{"compound": "In4SeS", "space_group": "Amm2", "system": "+1.5% biaxial strain in the (001) plane, other dimensions held", "method": "HSE06", "calculated energy band gap [eV]": 0.00}
{"compound": "pyrite-type GeN2", "space_group": "Pa-3", "system": "-3% uniaxial strain along [111], other dimensions held", "method": "PBEsol", "median optical excitation energy [eV]": 8.191, "E_strain [meV atom⁻¹]": 15.40, "uniaxial tensile stress (negative in compression) [GPa]": -19.14}
{"compound": "CdPo", "space_group": "F-43m", "method": "optB88-vdW", "remark": "without LO-TO splitting", "top zone-centre optical mode [cm⁻¹]": 115}
{"compound": "Co2Zn2GaSn", "space_group": "Amm2", "method": "MACE-MPA-0 (machine-learned potential)", "lowest Γ-point phonon frequency excluding acoustic modes (imaginary reported as negative) [cm⁻¹]": 59.70}
{"compound": "C9Fe3O9Te2", "space_group": "P-1", "system": "at 1.5 GPa", "method": "rVV10", "atomic volume [Å³ per atom]": 15.2, "measured": "C9Fe3O9Te2 (P-1) at ambient pressure: volume 17.23 Å³/atom (diffraction)"}
{"compound": "ordered Ag2Te0.5S2.5", "space_group": "No. 87", "system": "under an applied pressure of 2.5 GPa", "method": "r2SCAN", "calculated energy band gap [eV]": 0.00}
{"compound": "Ti2TaSiC4", "space_group": "No. 156", "system": "-4.5% biaxial strain parallel to (10-10), zero out-of-plane strain", "method": "r2SCAN", "density of electronic states g(E) within roughly 0.2 eV on either side of the Fermi level [states/eV per atom]": 0.245, "E_strain [meV atom⁻¹]": 76.70, "average of the two in-plane principal stresses (tension taken as positive) [GPa]": -23.45}
{"compound": "Pb2In2O5", "space_group": "Immm", "method": "HSE06", "calculated minimum direct band gap [eV]": 1.978}